According to r2SCAN meta-GGA, tetragonal sodium tetrathiophosphate has a volume of 21.3 A^3/atom. Experiment gives it a volume of 21.44 Å³/atom (300 K, diffraction).
According to r2SCAN meta-GGA, Bi8 Cd9 La2 [Pm] has a volume of 33.0 A^3/atom.
At the r2SCAN+rVV10 level, Lu2 Mn2 Se5 [C2/m] shows a volume of 25.5 A^3/atom.
At the r2SCAN+rVV10 level, B3 Hf8 Te6 [R-3m] shows a volume of 21.1 A^3/atom.
According to r2SCAN meta-GGA, Ti2Ta3Ir3 [P63/mcm] has a volume of 16.4 A^3/atom.
At the r2SCAN meta-GGA level, Cu2PdO3 [Ama2] shows a volume of 11.3 A^3/atom.
At the HSEsol level, germanium(II) telluride (GeTe) [P2₁3] shows a volume of 26.0 A^3/atom. Experimentally, GeTe (Fm-3m) has a volume of 27.16 Å³/atom (diffraction).
At the r2SCAN meta-GGA level, Be4 Mn1 V1 [F-43m] (no spin) shows a volume of 8.8 A^3/atom.
According to r2SCAN meta-GGA, RuBe2 [P4/nmm] has a volume of 9.6 A^3/atom.
At the r2SCAN meta-GGA level, Cu1 Ga6 Pd2 [P-3m1] shows a volume of 16.8 A^3/atom.
At the r2SCAN meta-GGA level, Mn1 Th1 [Pm-3m] shows a volume of 24.9 A^3/atom.
According to r2SCAN+rVV10, Ag1 C3 Hg1 K1 N3 [C2/m] has a volume of 18.6 A^3/atom.